First-principles data

## CaZnGeSe4 (I-4)
r2SCAN results
static dielectric constant: 9.8

## Na4ZnAsP (R3m)
PBEsol results
remark: doubtful
static dielectric constant: 9.9

## Ba₂BeN₂ (I4/mmm), +0.75% uniaxial strain along [100]
PBEsol results
remark: doubtful
static dielectric constant: 46.3

## chalcopyrite silver gallium disulfide, -0.75% uniaxial strain along [001]
N12 results
static dielectric constant: 9.3
experiment: unstrained AgGaS2 (I-42d): static permittivity 8.41 (average over crystal directions)

## Ba₂Mg₂O₂SeTe (P3m1)
r2SCAN+D3(BJ) results
static dielectric constant: 9.4

## ordered Mg₀.₂₅Zn₀.₇₅S₀.₂₅Te₀.₇₅ (R3m), on the lattice of CdZn3STe3
r2SCAN results
static dielectric constant: 9.9

## Mg2CdZn2Se5 (R3m), +0.5% biaxial strain in the (0001) plane
PBEsol results
remark: doubtful
static dielectric constant: 9.4

## half-Heusler ZrPtPb
PBEsol results
static dielectric constant: 23.5

## indium orthovanadate-I
PBEsol results
static dielectric constant: 10.1

## FrTl2NbS4 (I-42m)
r2SCAN+D3(BJ)-ATM results
static dielectric constant: 14.6

## BaCaBiAsO₆ (R3)
PBEsol results
static dielectric constant: 31.7

## BaSrAl2Ga2O8 (P-3), +0.5% biaxial strain in the (0001) plane
PBEsol results
static dielectric constant: 25.6

## Ag2RbPS4 (I-42m)
r2SCAN results
static dielectric constant: 9.0

## CaZn₃SeTeS₂ (Pmm2)
PBEsol results
remark: doubtful
static dielectric constant: 9.6

## Sr₂PdSe (R-3m)
PBEsol results
remark: doubtful
static dielectric constant: 18.3

## BeZn₃S₄ (P-43m), -0.8% uniaxial strain along [001]
PBEsol results
static dielectric constant: 8.6

## Al₂CF₂ (P-3m1)
PBEsol results
remark: doubtful: two programs disagree under PBEsol
static dielectric constant: 23.9

## lithium aluminum diselenide (LiAlSe₂) (I-42d), on the lattice of LiAlS2
PBEsol results
static dielectric constant: 7.2

## SrCaNCl (R3m)
r2SCAN results
static dielectric constant: 13.1

## LaGaSe₂ (Pmn2₁)
PBEsol results
static dielectric constant: 26.4

## Rb3YCl6 (R-3), on the lattice of Rb3YBr6
r2SCAN results
static dielectric constant: 7.1

## Au₂AsPO₈ (C2)
r2SCAN+D3(BJ) results
static dielectric constant: 6.0

## ordered Ba₀.₅Sr₁.₅CdSb₂ (Cm)
PBEsol results
remark: doubtful
static dielectric constant: 18.4

## HgBe3S3Se (R3m), +1% uniaxial strain along [11-20]
PBEsol results
remark: doubtful
static dielectric constant: 10.6

## SrMg₂TeO₆ (R-3), at 2.5 GPa
r2SCAN+D4 results
static dielectric constant: 10.9

## BaPBiO₆ (P312)
r2SCAN+D3(BJ)-ATM results
static dielectric constant: 12.2

## Rb₂SeI₄ (I4/mmm), on the lattice of K2SeI4
r2SCAN results
static dielectric constant: 7.4

## SrSc₂S₂Se₂ (Cccm)
r2SCAN results
static dielectric constant: 10.5

## YAlCO (P63mc)
PBEsol results
static dielectric constant: 18.6

## BaYF₅ (P4/mmm), -2.25% biaxial strain in the (001) plane, other dimensions held
r2SCAN results
static dielectric constant: 10.1

## Ga₄AlAs₂N₃ (P1)
PBEsol results
remark: doubtful
static dielectric constant: 14.8

## MgCu₂HfTe₄ (I-42m), -3% biaxial strain in the (001) plane
r2SCAN results
remark: doubtful
static dielectric constant: 11.0